compound & symmetry & case & measured & theory & remark & atomic volume [Å³ per atom] \\
\hline
Ta8C5 & R-3m & +1.5% uniaxial strain along [0001] & - & MACE-MPA-0 (machine-learned potential) & - & 13.1 \\
AlCu & P-6m2 & +1% uniaxial strain along [1-100] & unstrained AlCu (C2/m): volume 14.03 Å³/atom (diffraction) & DFT-LDA & - & 12.7 \\
As1 Cu1 Mn1 & Pmm2, no. 25 & - & - & GGA-PBEsol & - & 13.7 \\
Ba2 O6 Sn1 Zr1 & P4/mmm, no. 123 & - & - & SevenNet-l3i5 (machine-learned potential) & - & 15.0 \\
C5 V1 Zr4 & R-3m, no. 166 & -1.5% (0001) biaxial strain & - & PET-MAD-S 1.6 (machine-learned potential) & - & 12.0 \\
In2GaAlN4 & P3m1 & - & - & GFN1-xTB (tight binding) & - & 14.9 \\
ordered Hf0.5Zr0.5N & P-6m2, no. 187 & - & - & SevenNet-l3i5 (machine-learned potential) & - & 12.0 \\
ordered Hf0.5Zr0.5Br1.5Cl1.5 & P31m, no. 157 & under an applied pressure of 1 GPa & - & DFT-LDA & - & 24.8 \\
Ca3 Se1 Si1 & Imma, no. 74 & - & - & MACE-MPA-0+D3(BJ) (machine-learned potential) & - & 29.3 \\
Al4 Cu3 Ni1 & P4/mmm, no. 123 & +0.75% (110) biaxial strain & - & PET-OMat-S (machine-learned potential) & - & 13.0 \\
wurtzite cadmium telluride & - & - & CdTe (F-43m): volume 34.01 Å³/atom (diffraction) & Stillinger-Weber (force field) & - & 34.0 \\
ordered Sc0.6Al0.4N & R-3m, no. 166 & +0.8% (0001) biaxial strain & - & PET-OMat-S+D3(BJ) (machine-learned potential) & - & 10.2 \\
2H-silver & - & - & volume 17.81 Å³/atom (diffraction) & DFT-LDA & - & 16.1 \\
ordered In0.2Ga0.8As & Imm2, no. 44 & - & - & GGA-PBE & - & 24.9 \\
CuO & P63/mmc & at 2.5 GPa & CuO (C2/c) at ambient pressure: volume 10.11 Å³/atom (diffraction) & SevenNet-l3i5 (machine-learned potential) & doubtful: it relaxed to a cell whose proportions differ from the given one's by over 8% & 13.1 \\
cubic zinc sulfide & - & - & volume 19.09 Å³/atom (diffraction) & PBE+D3 & - & 19.6 \\
Ba2 Bi1 Nb1 O6 & Amm2, no. 38 & - & - & MACE-MPA-0 (machine-learned potential) & - & 17.3 \\
LaAu & Cmcm & - & - & WC & - & 26.3 \\
ordered GaTe0.25Se0.5S0.25 & P3m1, no. 156 & -3% (0001) biaxial strain & - & PET-MAD-S 1.6+D3(BJ) (machine-learned potential) & - & 23.9 \\
B2 C2 Hg1 Li1 & P-3m1, no. 164 & under an applied pressure of 6 GPa & - & PBE+D4 & - & 9.7 \\
Ba3ZrTi2O9 & Pmm2 & - & - & PET-OMAD-S (machine-learned potential) & - & 13.4 \\
Ge & Pm-3m & at 10 GPa & Ge (Fd-3m) at ambient pressure: volume 22.64 Å³/atom (298 K, diffraction) & PET-OMAD-S (machine-learned potential) & - & 17.0 \\
ordered Al0.25Ga0.75P & P-43m, no. 215 & - & - & PET-MAD-S 1.6 (machine-learned potential) & - & 20.3 \\
TiMoAl & P3m1 & - & - & GGA-PBE & - & 16.2 \\
Co2 Fe1 Mg1 & Fm-3m, no. 225 & - & - & SevenNet-0 (machine-learned potential) & - & 12.4 \\
beta-divanadium hydride & C2/m, no. 12 & +1% (001) biaxial strain & - & GGA-PBE & - & 9.8 \\
TiO2 & P3121 & +1% uniaxial strain along [0001] & unstrained TiO2 (P42/mnm): volume 10.41 Å³/atom (diffraction) & GFN1-xTB (tight binding) & - & 17.0 \\
ordered Mg0.25Cd0.25Zn0.5S & P3m1, no. 156 & uniaxial strain ∥ [0001]: -3% & - & GGA-PBE & - & 22.0 \\
ordered CuI0.25Cl0.75 & P-43m, no. 215 & - & - & GFN1-xTB (tight binding) & - & 22.9 \\
Ba1 Ni8 P4 & I4/m, no. 87 & - & - & GGA-PBE & - & 13.7 \\
rock-salt scandium phosphide & Fm-3m, no. 225 & - & volume 18.74 Å³/atom (diffraction) & LAK & - & 19.3 \\
SnSiO4 & F222 & -2% biaxial strain in the (001) plane & - & PBE+D3(BJ) & - & 17.0 \\